Computed values

crystal & space group & case & method & remark & result & measured \\
\hline
Cs$_2$Ba$_3$(P$_2$O$_7$)$_2$ & P2$_1$2$_1$2$_1$, orthorhombic & - & HSE & - & calculated bandgap 6.50 eV & - \\
grossite CaAl$_4$O$_7$ & - & - & r2SCAN0 & - & formation energy from the elements -3.38 eV atom⁻¹ & formation enthalpy -3.454 eV/atom (298 K) \\
CsErZnSe$_3$ & Cmcm, orthorhombic & - & B3LYP & - & mean atomic volume 32.2 Å3/atom & volume 29.45 Å³/atom (153 K, diffraction) \\
triclinic RuP$_4$ & - & on the r2SCAN structure & G0W0 from PBE & - & calculated bandgap 1.51 eV & band gap 0.64 eV (h, triclinic, powder, 400 to 550 K, thermal gap, twice the resistivity activation energy, resistivity vs temperature) \\
rock-salt CaO & Fm-3m & - & BLYP & without LO-TO splitting & highest Γ-point phonon frequency 247 1/cm & highest zone-centre phonon 295 cm⁻¹ (infrared dielectric response) \\
DyFeO3 & Pnma & - & r2SCANh & 4f levels left out & calculated bandgap 3.06 eV & DyFeO3 (Pnma): band gap 2.1 eV (nanostructure) \\
B11 ZrAg & P4/nmm, tetragonal & - & B3LYP & - & formation energy from the elements -0.13 eV atom⁻¹ & - \\
NiO & Fm-3m & - & vdW-DF3-opt2 & - & local spin moment on Ni 1.31 μ_B & ordered moment 1.93 μB (for Ni) \\
ZnAs & Pbca, orthorhombic & on the r2SCAN structure & G0W0 from PBE & - & calculated minimum direct band gap 1.12 eV & - \\
triclinic CuWO$_4$ & - & - & HSEsol & - & compression modulus 123 GPa & bulk modulus 139 GPa \\
antifluorite Na$_2$Se & - & - & rVV10 & - & calculated bandgap 1.80 eV & - \\
K$_4$Nb$_6$O$_{17}$ & Pna2$_1$, orthorhombic & - & r2SCAN+D4 & - & mean atomic volume 15.4 Å3/atom & volume 15.55 Å³/atom (diffraction) \\
Ag7PbP3S12 & P21/c & - & r²SCAN & - & lattice parameter a 10.866 Å; lattice constant b 9.927 Å; unit cell dimension c 21.347 Å; β 118.97 deg & - \\
LiBa4Ta3O12 & P63mc & - & HSEsol & - & formation energy from the elements -3.15 eV atom⁻¹ & - \\
PtSe$_2$ & P-3m1, trigonal & - & r2SCAN+D3 & - & mean atomic volume 21.0 Å3/atom & volume 20.18 Å³/atom (diffraction) \\
C15 NbCr2 & Fd-3m & - & r²SCAN & - & atomisation energy per atom 4.32 eV atom⁻¹ & - \\
GdPt & Pnma, orthorhombic & - & r²SCAN & - & atomisation energy per atom 6.13 eV atom⁻¹ & - \\
alpha-TiPt & - & - & HSE06+D3 & in its own antiferromagnetic order & magnetic moment per atom 0.00 μB per atom & - \\
tetragonal BiOCl & P4/nmm, tetragonal & on the r2SCAN+rVV10 structure & G0W0 from r2SCAN & - & calculated minimum direct band gap 4.38 eV & smallest direct gap 3.5 eV (298 K, optical absorption) \\
InI & Cmcm & on the r2SCAN+rVV10 structure & G0W0 from HSE06 & - & calculated bandgap 1.95 eV & - \\
Ni3P & I-4 & - & r2SCAN0 & - & magnetic moment per atom 0.21 μB per atom & - \\
Pb$_3$(B$_3$O$_7$)(NO$_3$) & Pnma, orthorhombic & - & r2SCANh & - & formation energy from the elements -1.74 eV atom⁻¹ & - \\
defect chalcopyrite ZnGa$_2$Se$_4$ & - & - & r²SCAN & - & formation energy from the elements -0.77 eV atom⁻¹ & - \\
ZrSiO4 & I41/amd & - & vdW-DF-cx & - & compression modulus 220 GPa & bulk modulus 225 GPa (zircon) \\